Calculated properties

CdVN2 (R-3m); DFT-r2SCAN; magnetic moment: 0.25 μ_B/atom
Ag2Co2AlGaO6 (Pmm2), +2.4% biaxial strain in the (001) plane; DFT-PBE (remark: not the ground state); magnetic moment: 0.52 μ_B/atom
CeTl$_{3}$F$_{6}$ (Fm-3m, cubic), at p = 1 GPa; DFT-HSE06; magnetic moment: 0.10 μ_B/atom
FeCo (Cmmm, orthorhombic), under uniaxial strain of +1% in the [001] direction, other dimensions fixed; vdW-DF; magnetic moment: 2.14 μ_B/atom; vs experiment: unstrained FeCo (Pm-3m): saturation moment per atom 2.42 μB (ordered alloy)
GaInNi$_{4}$Mn$_{2}$ (R-3m, rhombohedral), under uniaxial strain of -3.6% in the [1-100] direction, other dimensions fixed; DFT-PBEsol; magnetic moment: 0.99 μ_B/atom; vs experiment: unstrained GaInNi4Mn2 (alloy, Fm-3m): saturation moment per atom 1.034 μB (6 K, SQUID magnetometry)
PtCrO$_{2}$ (C2/m, monoclinic); DFT-PBE; magnetic moment: 0.00 μ_B/atom
Mn$_{2}$SeTe (P2/m, monoclinic); WC; magnetic moment: 0.00 μ_B/atom
Ta4Mo2RuCo (R-3m), +2% biaxial strain in the (0001) plane, other dimensions held; DFT-PBEsol; magnetic moment: 0.15 μ_B/atom
ZnCuS$_{2}$ (P-6m2, hexagonal); DFT-HSE06 (remark: doubtful: a missing or small moment may come from starting with too little spin, or none); magnetic moment: 0.00 μ_B/atom
TiZrMn$_{2}$O$_{6}$ (R3, rhombohedral); mBJ; magnetic moment: 0.00 μ_B/atom
RhCo2Ni (Pmm2); DFT-PBEsol; magnetic moment: 1.25 μ_B/atom
cubic perovskite RuSrO$_{3}$, at p = 5 GPa; DFT-PBE; magnetic moment: 0.32 μ_B/atom; vs experiment: RuSrO3 (orthorhombic perovskite, Pnma) at ambient pressure: saturation moment per atom 0.32 μB (single crystal, magnetization)
TiHfMn$_{2}$O$_{6}$ (R3, rhombohedral), under biaxial strain of +1% in the (0001) plane, other dimensions fixed; DFT (LDA); magnetic moment: 0.00 μ_B/atom
CrBiMoSb3 (Pm), +1.2% uniaxial strain along [100]; PW91; magnetic moment: 0.80 μ_B/atom
InMnNi$_{2}$ (Fm-3m, cubic), -1.6% biaxial strain parallel to (001); DFT-PBE; magnetic moment: 1.06 μ_B/atom; vs experiment: unstrained InMnNi2 (Fm-3m): saturation moment per atom 1.1 μB
L12 Fe$_{3}$Ge; MS2; magnetic moment: 1.62 μ_B/atom; vs experiment: saturation moment per atom 1.65 μB (cubic L1_2 (ε1), 0 K)